Calculated properties

* Fe$_2$Pd$_7$ (No. 69): DFT (r2SCAN) net moment 1.0 μB/atom
* Zn$_2$Cd$_2$SSe$_2$Te (No. 38): TASK mean electron mass 0.18 m_e
* Y$_2$IrGe (010) (No. 11), 8.2 Å film: DFT (PBEsol) density of states within about 0.2 eV of the Fermi level 0.800 states/eV per atom
* ZrSe$_3$ (No. 11): DFT (LDA) theoretical widest gap near the Fermi level 0.218 eV, theoretical gap between filled and empty levels 0.218 eV; vs experiment: optical gap = 1.2 eV (ZrSe3 type, optical absorption)
* Sr$_2$Pt$_4$AlSi$_3$ (No. 115), neutral aluminum antisite on the strontium site, 30-atom cell: DFT (PBEsol) density of states within about 0.4 eV of the Fermi level 0.476 states/eV per atom
* Ta2Co3Ru (R-3m): vdW-DF-C09 density of states within about 0.4 eV of the Fermi level 1.389 states/eV per atom, largest spin moment on one atom 0.007 μB
* IrIn$_2$O$_6$ (001) (No. 136), 4.9 Å film: hybrid DFT (HSE06) (remark: doubtful) theoretical band gap 0.8 eV
* SnGePb$_5$Si (No. 16): DFT (r2SCAN) volume 35 Å³/atom
* GeS$_2$ (No. 43), iron on the germanium site (site 1 of 2), 1 in 12: DFT (LDA) (remark: doubtful: it includes the strain energy of another functional's geometry) substitution energy 1.9 eV
* TaVMn2Ir2Al2 (P-4m2), neutral Al-on-Mn antisite, 32-atom cell, from the pure elements: DFT (PBEsol) defect formation energy 1.1 eV
* Sn$_4$S$_5$SeTe$_2$ (No. 6): optPBE-vdW density of states within about 0.4 eV of the Fermi level 0.232 states/eV per atom
* rutile VO$_2$: sX-LDA largest spin moment on one atom 1.172 μB
* Ba2LaRuO6 (P-1), Cs substituting for Ba, 1 in 6: OFR2 (remark: not the ground state) theoretical gap between filled and empty levels 0.000 eV
* La$_6$CN$_2$ (110) (No. 2), 9.2 Å film: hybrid DFT (HSE06) density of states within about 0.2 eV of the Fermi level 0.716 states/eV per atom
* Fe$_4$CoGa$_2$ (0001) (No. 166), 17.4 Å film: DFT (PBEsol) mean distance to the nearest neighbour 2.376 Å, distance between the film's outermost nuclei 16.25 Å, shortest distance between two atoms 2.314 Å
* Cu$_2$SnTe$_3$ (010) (No. 44), 12.9 Å film: DFT (PBEsol) surface energy 0.3 J/m2
* CrMnRuSb (F-43m): PBEsol+SOC (remark: doubtful) theoretical band gap 0.0 eV
* YPdAu$_4$ (No. 160): r2SCAN+rVV10 density of states within about 0.4 eV of the Fermi level 0.417 states/eV per atom
* Mo3Cr4 (I4/mmm), (110) surface, 10.5 Å film: HISS theoretical band gap 0.0 eV
* Si$_2$Te$_3$, neutral silicon antisite on the tellurium site in a sheet, 30-atom cell: HISS work function 4.9 eV
* YCuMoWO$_8$ (No. 1): mBJ theoretical band gap 0.6 eV
* TiMnFePt (110) (No. 216), 4.2 Å film: PBEsol+DMFT theoretical band gap 0.0 eV
* InSn$_3$Te$_4$ (No. 123), germanium on the tin site (site 1 of 2), 1 in 12: r2SCAN+SOC (remark: doubtful: it includes the strain energy of another functional's geometry) substitution energy 0.6 eV
* CaMgY$_2$ (110) (No. 123), 10.6 Å film: DFT (PBEsol) surface energy 0.9 J/m2
* MgCd$_7$Se$_6$Te$_2$ (No. 5), arsenic on the selenium site (site 2 of 3), 1 in 18: DFT (PBEsol) substitution energy 2.2 eV
* Zr$_6$NO$_2$ (No. 58), neutral vacant oxygen site, 36-atom cell: DFT (r2SCAN) density of states within about 0.4 eV of the Fermi level 0.544 states/eV per atom
* MgCd$_3$S$_2$Te$_2$ (No. 8): PET-OMat-S (machine-learned potential) volume 30 Å³/atom
* NbSn$_2$S$_6$, ultrathin sheet: DFT (r2SCAN) density of states within about 0.4 eV of the Fermi level 0.230 states/eV per atom
* InAlS$_2$ (No. 5): optB88-vdW theoretical band gap 1.4 eV
* NiAuSnSb (No. 156): DFT (PBEsol) energy of formation -0.2 eV/atom
* Ti$_3$As (No. 82), niobium on the titanium site (next to 2 As and 10 Ti), 1 in 24: DFT (PBEsol) substitution energy 0.1 eV
* rhombohedral Bi$_2$Te$_3$, ultrathin sheet, 1 layer: hybrid DFT (HSE06) theoretical band gap 1.4 eV; vs experiment: Bi2Te3 (rhombohedral tetradymite, R-3m): band gap = 0.14 eV (film, 10 layers, 300 K, ARPES)